DFT results

1. 4H-CSi, +0.5% biaxial strain in the (10-10) plane: PBEsol (remark: without LO-TO splitting) highest zone-center phonon frequency 898 cm⁻¹ [observed: unstrained CSi (3-layer polytype, F-43m): highest zone-centre phonon 795 cm⁻¹ (Raman)]
2. TeZn: LDA (remark: without LO-TO splitting) highest zone-center phonon frequency 192 cm⁻¹ [observed: highest zone-centre phonon 177 cm⁻¹ (zinc blende, single crystal, 300 K, off-resonance Raman)]